DFT results

formula & space group & system & method & remark & average volume per atom [A^3/atom] & experiment \\
\hline
HInO2 & Pa-3 & - & PET-OMat-S (machine-learned potential) & - & 9.8 & HInO2 (Pmn21): volume 9.80 Å³/atom (diffraction) \\
hexagonal Pt$_2$Si & P$\bar{6}$2m, No. 189 & at 5 GPa & PBEsol & - & 14.1 & Pt2Si (I4/mmm) at ambient pressure: volume 15.49 Å³/atom (diffraction) \\
orthorhombic TaW & Amm2, No. 38 & - & EAM (force field) & - & 16.8 & - \\
hexagonal La$_5$AgPb$_3$ & P6$_3$/mcm, No. 193 & +1.6% (10$\bar{1}$0) biaxial strain & PBE & - & 33.4 & - \\
MoCoSr$_{2}$O$_{6}$ & No. 225 & under 2 GPa & PBEsol & doubtful & 11.8 & - \\
tetragonal LaBiAl$_2$O$_6$ & I$\bar{4}$2m, No. 121 & -0.75% (001) biaxial strain & PBE & - & 11.0 & - \\
orthorhombic In$_3$Ga$_2$P$_3$As$_2$ & Imm2, No. 44 & +1.5% (010) biaxial strain & SevenNet-0 (machine-learned potential) & - & 25.7 & - \\
rhombohedral SiGe$_9$ & R3m, No. 160 & - & MACE-MPA-0 (machine-learned potential) & - & 23.0 & - \\
monoclinic ScGaSi$_2$O$_7$ & C2, No. 5 & - & MACE-MPA-0 (machine-learned potential) & - & 11.2 & - \\
orthorhombic SnGe & Pmna, No. 53 & +1% (001) biaxial strain & PET-OMAD-S (machine-learned potential) & - & 28.5 & - \\
monoclinic Mo$_2$SiGe$_3$ & Pm, No. 6 & +3% (001) biaxial strain & PBEsol & - & 15.8 & - \\
HfWVC3 & P-3m1 & at 5 GPa & MACE-MPA-0 (machine-learned potential) & - & 10.4 & - \\
monoclinic SiSn & C2/c, No. 15 & -0.5% (001) biaxial strain & GFN1-xTB (tight binding) & - & 26.6 & - \\
orthorhombic MgZnO$_2$ & Pmn2$_1$, No. 31 & -1% (001) biaxial strain & PBEsol & - & 12.3 & - \\
Ag2NiSn & P4/nmm & -3% biaxial strain in the (001) plane & PBEsol & - & 16.0 & - \\
Cs2PbSnI6 & P4/m & -3.6% biaxial strain in the (001) plane & PET-OMat-S (machine-learned potential) & - & 47.2 & - \\
hexagonal BN & P6$_3$/mmc, No. 194 & -1% (0001) biaxial strain & vdW-DF-cx & - & 8.6 & unstrained BN (P63/mmc): volume 9.04 Å³/atom (diffraction) \\
Sn2SiGeO8 & Pmmm & - & PBEsol & - & 10.4 & - \\
rhombohedral MgGeO$_3$ & R32, No. 155 & at 4 GPa & rigid-ion Morse (force field) & - & 9.6 & MgGeO3 (C2/c) at ambient pressure: volume 10.88 Å³/atom (293 K, diffraction) \\
trigonal ScAl$_3$N$_4$ & P3m1, No. 156 & at 8 GPa & PET-OMAD-S (machine-learned potential) & - & 10.9 & - \\
cubic RhAgCd$_2$ & Fm$\bar{3}$m, No. 225 & - & PBE & - & 17.9 & - \\
hexagonal Co$_8$SiGe$_3$ & P$\bar{6}$m2, No. 187 & - & PBEsol & - & 10.9 & - \\
B2 FeAl & - & at 7.5 GPa & CHGNet 0.3.0 (machine-learned potential) & - & 11.3 & FeAl (Pm-3m) at ambient pressure: volume 12.32 Å³/atom (diffraction) \\
orthorhombic PdAuSn$_8$ & C222, No. 21 & - & MACE-MPA-0 (machine-learned potential) & - & 25.4 & - \\